First-principles data

RbKMnFe4O9 (Cmcm) was studied in r2SCAN+U, where its density equals 4.29 g/cm³ and its energy above competing phases equals 15 meV/atom. SrLaMnO4 (I4mm) was studied in r2SCAN, where its volume equals 13.4 Å³/atom. TlBiFeO3Cl (P4/nmm) was studied in r2SCAN+U, where its density equals 7.43 g/cm³ and its energy above competing phases equals 88 meV/atom. Within r2SCAN, magnesium ditelluride (MgTe2) (Pnnm) is found to have a volume of 30.5 Å³/atom. When MgTe2 (Pa-3) is measured, the volume is 28.89 Å³/atom (diffraction). RbBiS2 (R-3m) was studied in r2SCAN+rVV10, where its volume equals 28.4 Å³/atom. Within r2SCAN+rVV10, K2PtAt6 (P4/mnc) is found to have a density of 7.14 g/cm³ and an energy above competing phases of -12 meV/atom. ZrSiP2N6 (C2/c) was studied in r2SCAN, where its bulk modulus equals 248 GPa. Within spin-polarised G0W0 from r2SCAN, MnHf(BO3)2 (R-3) (start: r²SCAN) is found to have a margin from the conduction edge up to the lowest empty d level by G0W0 from r2SCAN of 0.00 eV. Within r2SCAN, Y12Ni7 (Im-3) is found to have a largest atomic moment of 0.19 μB, a magnetisation of 0.11 T, a size of the spin polarisation at Fermi level of 15 % and a lead of parallel spins over the best other order of 43 meV per magnetic atom. Within HSE06, Hf5Sn2Te4S8 (C2/m) is found to have a calculated band gap of 1.05 eV. Sr2MnAlAsO3 (P4/nmm) was studied in r2SCAN, where its volume equals 15.2 Å³/atom. GdScTa2B6 (R3m) was studied in the learned potential PET-OMATPES, at its own relaxed structure and not DFT's, where its volume, as a learned potential alone relaxes it equals 11.25 Å³ per atom, its formation energy, as a learned potential alone relaxes it equals -0.702 eV per atom and its energy above rivals, as a learned potential alone relaxes it equals 80 meV per atom. Within HSE06, Tl2MgSnTe4 (I-42m) is found to have a calculated least direct gap of 1.14 eV, a density of 6.55 g/cm³ and an energy above competing phases of -28 meV/atom. CoMn2F6 (C2/m) was studied in r2SCAN+U, where its volume equals 11.8 Å³/atom. Within r2SCAN+rVV10, half-Heusler LiCaAs (F-43m) is found to have a net moment of 0.00 μB/atom. Within PBE0, tetragonal perovskite strontium hafnate is found to have a calculated least direct gap of 6.55 eV, a density of 7.62 g/cm³ and an energy above competing phases of 8 meV/atom. When SrHfO3 (Pnma) is measured, the band gap is 6.1 eV (film, spectroscopic ellipsometry). When SrHfO3 (perovskite) is measured, the density is 7.74 g/cm³ (from unit-cell volume). MoMn2FeB (Cmcm) was studied in r2SCAN, where its volume equals 12.1 Å³/atom. La2TcFeSi2 (P-4m2) was studied in r2SCAN+rVV10, where its density equals 6.46 g/cm³, its energy above competing phases equals 46 meV/atom, its cohesive energy equals 5.49 eV/atom and its states at Fermi level equals 0.49 per eV per atom. Within r2SCAN+rVV10, LiClO4·H2O (P1) is found to have a volume of 13.3 Å³/atom. Sr3V2H2O5 (Immm) was studied in r2SCAN fit to orders, where its magnon bandwidth by the fit to orders equals 165 meV, its Curie-Weiss temperature by the fit to orders equals -513 K and its magnon speed by the fit to orders equals 73.7 km/s. K2Fe5O8 (P-3) was studied in r2SCAN+U, where its density equals 3.30 g/cm³, its energy above competing phases equals 156 meV/atom and its states at Fermi level equals 0.13 per eV per atom. Within r2SCAN, ZrTa5B6C4 (R-3m) is found to have a density of 11.87 g/cm³, an energy above competing phases of 299 meV/atom, a cohesive energy of 7.51 eV/atom and a states at Fermi level of 0.42 per eV per atom. Cs2AgICl6 (I4/mmm) was studied in r2SCAN+rVV10, where its energy of formation equals -1.27 eV/atom. Within r2SCAN, L21 MnFe2P is found to have an energy of formation of -0.10 eV/atom.